{"compound": "PbSiS2Se2", "space_group": "C2", "method": "DFT-PBEsol", "V/N [A^3/atom]": 26.9}
{"compound": "tungstenite (tungsten(IV) sulfide)", "space_group": "P63/mmc", "system": "-0.75% biaxial strain in the (0001) plane", "experimental value": "unstrained WS2 (P63/mmc): volume = 17.68 Å³/atom (diffraction)", "method": "GFN1-xTB (tight binding)", "remark": "doubtful: it relaxed to a cell whose proportions differ from the given one's by over 8%", "V/N [A^3/atom]": 16.9}
{"compound": "Si3GeO8", "space_group": "Pmmm", "method": "rigid-ion Morse (force field)", "V/N [A^3/atom]": 8.6}
{"compound": "rock-salt lead monoselenide", "experimental value": "volume = 28.71 Å³/atom (diffraction)", "method": "N12", "V/N [A^3/atom]": 29.0}
{"compound": "chalcopyrite zinc silicon diphosphide", "space_group": "I-42d", "system": "at 10 GPa", "method": "MACE-MPA-0 (machine-learned potential)", "V/N [A^3/atom]": 17.9}
{"compound": "MgZn4Se3Te2", "space_group": "R3m", "system": "-2% biaxial strain in the (0001) plane", "method": "DFT-r2SCAN", "V/N [A^3/atom]": 25.2}
{"compound": "CoCeSi3", "space_group": "Fmm2", "method": "SevenNet-l3i5 (machine-learned potential)", "V/N [A^3/atom]": 16.1}
{"compound": "Cs6OPo2", "space_group": "P-3m1", "method": "DFT-r2SCAN", "V/N [A^3/atom]": 44.9}
{"compound": "YRbS2", "space_group": "R-3m", "system": "at 1 GPa", "experimental value": "YRbS2 (R-3m) at ambient pressure: volume = 26.95 Å³/atom (302 K, diffraction)", "method": "DFT (LDA)", "V/N [A^3/atom]": 25.1}
{"compound": "AuPdPtZr", "space_group": "Pmmm", "method": "DFT-r2SCAN", "V/N [A^3/atom]": 17.0}
{"compound": "SnCaNa2Cl6", "space_group": "R3", "method": "PET-OMAD-S (machine-learned potential)", "V/N [A^3/atom]": 26.7}
{"compound": "MoHfTa2P4", "space_group": "P3m1", "method": "r2SCAN+SOC", "V/N [A^3/atom]": 15.9}
{"compound": "Cu2SrS2", "space_group": "I4/mmm", "method": "DFT-PBEsol", "V/N [A^3/atom]": 17.2}
{"compound": "AlPdCaSi2", "space_group": "I-4m2", "method": "SevenNet-0 (machine-learned potential)", "V/N [A^3/atom]": 18.1}
{"compound": "CsRb2TeH", "space_group": "P4/mmm", "method": "DFT (LDA)", "V/N [A^3/atom]": 33.5}
{"compound": "Mg2CoZn3", "space_group": "R-3m", "method": "HISS", "V/N [A^3/atom]": 15.0}
{"compound": "IrAgNiCo", "space_group": "Pmm2", "method": "PET-OMat-S (machine-learned potential)", "V/N [A^3/atom]": 13.8}
{"compound": "InCaSeS", "space_group": "R3m", "method": "PET-MAD-S 1.6 (machine-learned potential)", "V/N [A^3/atom]": 24.7}
{"compound": "barium fluosilicate", "space_group": "Fm-3m", "experimental value": "BaSiF6 (R-3m): volume = 13.08 Å³/atom (diffraction)", "method": "DFT-r2SCAN", "V/N [A^3/atom]": 20.0}
{"compound": "RbYRuH6", "space_group": "F-43m", "method": "DFT (LDA)", "V/N [A^3/atom]": 10.9}
{"compound": "SnNi2Zr2", "space_group": "Cmmm", "experimental value": "SnNi2Zr2 (P4/mbm): volume = 17.05 Å³/atom (diffraction)", "method": "OFR2", "V/N [A^3/atom]": 17.3}
{"compound": "SnSr2Ge2", "space_group": "P2/m", "method": "DFT-PBEsol", "V/N [A^3/atom]": 27.3}
{"compound": "SnHf3O8", "space_group": "P-43m", "method": "DFT-HSE06", "V/N [A^3/atom]": 11.0}
{"compound": "Cd2Hg4Se3S3", "space_group": "P1", "method": "DFT-PBEsol", "V/N [A^3/atom]": 26.8}